DFT results

1. PdAuH (space group P4/mmm): r2SCAN magnetic moment 0.00 μB per atom
2. SrNi₂Ge (space group Pmmn): r2SCAN volumetric mass density 6.05 g/cm3, energy above the convex hull of competing phases -3 meV per atom, cohesion energy 4.16 eV atom⁻¹, total density of states (TDOS) at EF 0.36 per eV per atom
3. spinel MgSc₂S₄: r2SCAN+rVV10 modulus of rigidity 29 GPa, tensile modulus 76 GPa
4. Ba2Ni2Cu (space group Cmce): r2SCAN magnetic moment 0.00 μB per atom
5. Y₂Sc₄SiS₅ (space group C2/m): PBEsol B0 99 GPa
6. BeB₂S₄ (space group P4₂/m): r2SCAN enthalpy of formation -0.56 eV atom⁻¹
7. Cu12MgAl3S16 (space group I-43m): r2SCAN calculated VBM–CBM gap 0.00 eV
8. murdochite-type Ni6MnO8 (space group Fm-3m): r2SCAN+U+rVV10 (remark: the magnetic order is undecided) largest atom-resolved magnetic moment 2.66 μ_B, saturation magnetisation μ_0M_s 0.24 T, energetic preference for ferromagnetism over the lowest-lying alternative ordering -96 meV per magnetic atom
9. CdCrTe₂ (space group I4̄2d), (111) facet: r2SCAN surface energy σ 0.34 J m-2
10. YSiTe₃ (space group R3̄): r2SCAN+rVV10 modulus of rigidity 15 GPa, tensile modulus 38 GPa
11. B2Te2O9 (space group P2/c): HSE06 volume per atom 14.2 A^3/atom
12. RbGaSb4 (space group Pnma), temperature: 300: Boltzmann equation in r2SCAN+rVV10 Tr(κL)/3 at 300 K from DFT (r2SCAN) and the Boltzmann transport equation 1.70 W/(m·K), smallest eigenvalue of the κL tensor at 300 K (r2SCAN-BTE) 0.76 W/(m·K), max-to-min anisotropy ratio of the phonon thermal conductivity at 300 K from r²SCAN BTE calculations 4.56, mean ratio of phonon line width to phonon frequency at 300 K (DFT-BTE, r2SCAN) 1.08 %, coherence fraction κC/(κP + κC) at 300 K from r2SCAN BTE calculations 4.23 %
13. BiVWO₆ (space group Pna2₁): r2SCAN+U enthalpy of formation -2.12 eV atom⁻¹
14. cubic perovskite KTaO₃, temperature: 300, grain: 20: PBEsol c-axis lattice thermal conductivity at 300 K (BTE, PBEsol) 11.66 W/(m·K) [measured: thermal conductivity 13.4 W/(m K) (300 K, 3-omega)]
15. Sr₃Cr₂O₅ (space group Immm), temperature: 300: HSE06 proportion of heat-carrying phonon scattering due to 4-phonon interactions at 300 K (Peierls-Boltzmann equation, HSE06 hybrid functional) 6.1 %, mean free path above which phonons carry half of the heat at 300 K (Boltzmann transport, HSE06) 25.1 nm
16. CaBi2Te4 (space group R-3m): r2SCANh calculated minimum direct energy gap 1.65 eV, volumetric mass density 6.46 g/cm3, energy above the convex hull of competing phases 22 meV per atom
17. In₃As₂P (space group I4̄m2): HSE06 calculated VBM–CBM gap 0.73 eV [measured: In3As2P (alloy, F-43m): band gap 0.7 eV (0 K, transmission edge and photoluminescence)]
18. Y₂Mo₂O₇ (space group I4₁/a): r2SCAN+U modulus of rigidity 93 GPa, tensile modulus 242 GPa
19. LiB₁₂ (space group R3̄m): r2SCAN enthalpy of formation 0.04 eV atom⁻¹
20. K₂FeO₄ (space group Pnma), compare: mixture: RPBE V0 (RPBE) 19.33 A^3/atom, RPBE formation energy -1.390 eV atom⁻¹, maximum atomic moment m_max at the RPBE level 1.19 μ_B [measured: formation enthalpy -1027 kJ/mol, or -1.521 eV/atom]
21. GdB3O6 (space group R-3c): r2SCAN volume per atom 12.9 A^3/atom [measured: GdB3O6 (C2/c): volume 9.81 Å³/atom (diffraction)]
22. L21 Ru₂TaGa: r2SCAN volumetric mass density 12.93 g/cm3, energy above the convex hull of competing phases -170 meV per atom, cohesion energy 6.50 eV atom⁻¹
23. La5Y2Ga7O21 (space group R3): a learned potential, harmonic, on a structure that the potential relaxed and DFT didn't frequency of the softest zone-centre optic mode with a machine-learning interatomic potential (negative when imaginary) 53 1/cm, highest Γ-point phonon frequency without LO-TO splitting (machine-learning potential) 747 1/cm, phonon ω_min over cell-doubling q (ML potential, < 0 if imaginary) 54 1/cm, largest imaginary phonon frequency from a machine-learning potential (given as negative, 0 if none) 0 1/cm, MLIP maximum phonon frequency 748 1/cm, mean phonon frequency ⟨ω⟩ (MLIP) 332 1/cm
24. cubic antiperovskite Ca₃GeO, temperature: 300, doping: 18: scattering in proportion to the density of states in r2SCAN with spin-orbit coupling thermopower at 300 K for electron doping of 10¹⁸ cm⁻³ (scattering rate ∝ DOS) -244 μV/K, Seebeck coefficient α (p-type, carrier concentration 10¹⁸/cm³, 300 K, τ(E) ∝ 1/DOS(E)) 209 μV/K
25. MoTeSe (space group P-3m1): r2SCAN+rVV10 volume per atom 23.1 A^3/atom
26. BaPbLa2Ga2O8 (space group P21), (110) surface: r2SCAN surface energy σ 0.88 J m-2
27. CoBe₈Ga (space group R3̄m): r2SCAN B0 141 GPa
28. AlBO3 (space group C2/c): r2SCAN optical permittivity ε_opt 2.55, frequency of the lowest Γ-point optical mode 96 1/cm, ω_max(Γ) with LO–TO splitting 1610 1/cm
29. Sr₂C₁₂HF (space group P6̄m2): r2SCAN modulus of rigidity 88 GPa, tensile modulus 219 GPa
30. Hf3CoRh2Bi3 (space group Pnma), (011) surface: r2SCAN surface energy σ 0.96 J m-2
31. Cs3Ag (space group P63/mcm): r2SCAN volume per atom 87.4 A^3/atom
32. Li₃Cu₃Mg₁₅Ni₁₆TaO₃₈ (space group R3): r2SCAN+U calculated minimum direct energy gap 0.84 eV